According to HSE06, orthorhombic InGa2AlAs4 (space group Pmm2, no. 25) (at the lattice parameters of InGa2AlP4) has a computed band gap Eg of 1.8 eV.
According to r²SCAN+rVV10, GaAl2BP4 (space group R3m) (+2.4% biaxial strain in the (0001) plane) has a computed band gap Eg of 1.0 eV.
At the LDA level, cubic AlP (-0.5% (110) biaxial strain) shows a computed band gap Eg of 1.5 eV. In the lab, unstrained AlP (zincblende, F-43m) shows a band gap of 2.45 eV (298 K, indirect).
At the HSE06+D3 level, tungstenite (WS2) (space group P6_3/mmc, no. 194) (sheared by +2.25% between the [11-20] and [0001] axes) shows a computed band gap Eg of 1.7 eV. Experiment gives WS2 (layered van der Waals crystal, P63/mmc) a band gap of 1.4 eV (300 K, ionic liquid-gated ambipolar transistor transfer curves).